DFT results

ZnSn<sub>3</sub>Te<sub>4</sub> (Pm-3m)
functional: GGA-PBE
volume: 30.8 Å³/atom

Sn<sub>2</sub>SSe (Amm2)
functional: SevenNet-l3i5 (machine-learned potential)
remark: doubtful: it includes the strain energy of another functional's geometry
E<sub>f</sub>: -0.41 eV atom⁻¹

Nb<sub>2</sub>O<sub>5</sub> (Pbam)
functional: GGA-PBEsol
calculated E<sub>g</sub>^dir: 2.410 eV
expt.: Nb2O5 (orthorhombic T-phase, Pbam): band gap 3.42 eV (powder, UV-vis spectroscopy)

BiInO<sub>3</sub> (C2/m)
functional: SevenNet-0 (machine-learned potential)
E<sub>f</sub>: -1.38 eV atom⁻¹